Computed values

formula & symmetry & system & lab value & functional & remark & result \\
\hline
LiAlSiGeO6 & P2 & +1% biaxial strain in the (010) plane & - & GW (G0W0@HSE06) & - & computed minimum direct band gap 8.170 eV \\
C16H4F6P2Te2 & P-1 & - & - & vdW-DF & - & computed electronic band gap 1.19 eV \\
Cu$_{3}$Sn$_{2}$Sb & #123 & - & - & r2SCAN meta-GGA & - & volumetric mass density 8.168 g/cm^3; ⟨d$_{NN}$⟩ 2.910 angstrom; a 3.143 angstrom; mean bond length between the Sn site and its 12 nearest neighbours 2.986 angstrom \\
PdAlSn & #160 & - & - & PET-OMat-S (machine-learned potential) & - & elastic stiffness constant C$_{11}$ 82.77 GPa; elastic stiffness constant C$_{12}$ 68.57 GPa; elastic stiffness constant C$_{13}$ 55.44 GPa; elastic stiffness constant C$_{33}$ 149.7 GPa; elastic stiffness constant C$_{44}$ -6.75 GPa \\
C10HgMn2O10 & P-1 & +4.5% biaxial strain in the (010) plane & - & r2SCAN+rVV10 & - & longest O bond length in the first coordination shell 1.148 angstrom; lattice strain perpendicular to the (010) planes -2.942 % \\
WSBr$_{4}$ & #2 & at a pressure of 0.5 GPa & - & DFT-LDA & - & m$_{e}$* 3.16 m_e \\
FeTi$_{2}$Si$_{2}$ & #127 & +0.5% isotropic strain within the (100) plane & - & r2SCAN meta-GGA & - & electronic density of states near the Fermi level (within about 0.2 eV) 0.439 states/eV per atom; electron spin polarization in an energy window around E$_{F}$ -20.03 %; maximum local spin moment 2.280 μ_B \\
TaZrW2C4 & P2/m & - & - & HSE06 hybrid DFT & - & V/N 10.9 Å³ per atom \\
PtBi & P63/mmc & on the lattice of PtSb & unstrained PtBi (B8_1, P63/mmc): band gap 0 eV (a metal, no gap) & GGA-PBEsol & - & computed electronic band gap 0.00 eV \\
Fe$_{3}$Al$_{2}$Ge & #164 & - & - & DFT-LDA & - & computed electronic band gap 0.00 eV \\
PdPt$_{6}$Ni$_{5}$ & #71 & - & - & r2SCAN meta-GGA & - & volumetric mass density 16.09 g/cm^3; ⟨d$_{NN}$⟩ 2.608 angstrom; a 3.846 angstrom; unit cell dimension b 7.325 angstrom; c-axis lattice parameter 11.50 angstrom; mean bond length between the Pd site and its 12 nearest neighbours 2.715 angstrom \\
CsCuF$_{6}$ & #148 & +0.5% isotropic strain within the (10-10) plane & - & r2SCAN+SOC & - & m$_{e}$* 3.83 m_e \\
Pb2Sn2Se3Te & Amm2 & - & - & HISS+SOC & - & computed electronic band gap 0.40 eV \\
RbBaAs & #189 & - & - & GGA-PBEsol & - & volumetric mass density 4.568 g/cm^3; ⟨d$_{NN}$⟩ 3.375 angstrom; a 8.681 angstrom; c-axis lattice parameter 4.975 angstrom; mean bond length between the Rb site and its 12 nearest neighbours 3.697 angstrom \\
KPdAu$_{3}$C$_{6}$N$_{6}$ & #149 & - & - & r2SCAN meta-GGA & - & a 6.699 angstrom; c-axis lattice parameter 8.054 angstrom; volumetric mass density 4.735 g/cm^3; ⟨d$_{NN}$⟩ 1.469 angstrom \\
C$_{9}$H$_{7}$N$_{5}$ & #2 & - & volume 10.68 Å³/atom (293 K, diffraction) & HSE06+D3 & - & V/N 10.3 Å³ per atom \\
YRh$_{2}$Al$_{2}$ & #139 & lattice parameters set to YCo$_{2}$Al$_{2}$ values & - & PBEsol+SOC & - & computed electronic band gap 0.00 eV \\
Sn$_{3}$Ge$_{3}$S$_{2}$Te$_{4}$ & #6 & - & - & DFT-LDA & doubtful: it includes the strain energy of another functional's geometry & formation energy -0.26 eV atom⁻¹ \\
AgCo$_{3}$Al$_{4}$ & #123 & - & - & r2SCAN meta-GGA & - & formation energy -0.42 eV atom⁻¹ \\
alpha-WB & #141 & uniaxial strain ∥ [100]: +1.5% & unstrained WB (α, MoB type, I41/amd): a = 3.115, c = 16.93 Å; unstrained WB (δ, tetragonal, I41/amd): density 16 g/cm³ & r2SCAN meta-GGA & - & c-axis lattice parameter 16.83 angstrom; volumetric mass density 15.49 g/cm^3; ⟨d$_{NN}$⟩ 2.112 angstrom; shortest W–neighbor distance in the first coordination shell 2.330 angstrom; longest W bond length in the first coordination shell 2.473 angstrom; mean ε$_{trans}$ -0.424 % \\
ZnSiO3 & Ibam & +2% uniaxial strain along [001] & - & r2SCAN meta-GGA & - & static ε$_{r}$ 5.4 \\
CsKHgPb & #40 & - & - & HSE06 hybrid DFT & - & computed electronic band gap 0.59 eV \\
Cd2Hg2STe3 & P3m1 & -1% biaxial strain in the (0001) plane & - & rMS-RPBEl & - & energy difference ΔE with respect to the unstrained lattice 1.634 meV/atom; mean biaxial stress (tension positive) -0.689 GPa \\
NiPdSi & #129 & - & - & GGA-PBEsol & - & electronic density of states near the Fermi level (within about 0.2 eV) 0.135 states/eV per atom; Voigt–Reuss–Hill shear modulus 75.27 GPa; aggregate Young's modulus Y (VRH) 201.6 GPa; elastic stiffness constant C$_{11}$ 259.6 GPa; elastic stiffness constant C$_{12}$ 189.5 GPa; elastic stiffness constant C$_{13}$ 155.4 GPa \\
RbFeO$_{6}$I & #149 & - & - & BLYP & - & magnetic moment 0.22 μB per atom \\
CuCoCl$_{3}$ & #36 & - & - & rev-vdW-DF2 & - & electronic density of states near the Fermi level (within about 0.2 eV) 0.285 states/eV per atom; electron spin polarization in an energy window around E$_{F}$ -93.04 %; maximum local spin moment 2.336 μ_B \\
PbHOBr & #186 & - & - & DFT-LDA & - & computed electronic band gap 2.69 eV \\
Rb$_{2}$TlBr$_{3}$ & #71 & - & - & mBEEF & - & formation energy -1.73 eV atom⁻¹ \\
LiSc$_{4}$Ir$_{2}$ & #166 & - & - & GGA-PBEsol & - & lowest zone-center optical phonon frequency (negative if imaginary) 79.01 cm-1 \\
ordered SnS$_{1.5}$Se$_{0.5}$ & #2 & -3.6% (001) biaxial strain, out-of-plane dimension fixed & - & PBEsol0 & - & computed minimum direct band gap 1.937 eV \\
CdGeP$_{2}$ & #38 & - & CdGeP2 (I-42d): volume 22.15 Å³/atom (diffraction) & PET-OMAD-S (machine-learned potential) & - & V/N 22.6 Å³ per atom \\
Xe & P63/mmc & - & - & PET-OMAD-S+D3(BJ) (machine-learned potential) & - & E − E$_{fcc}$ 0.56 meV/atom \\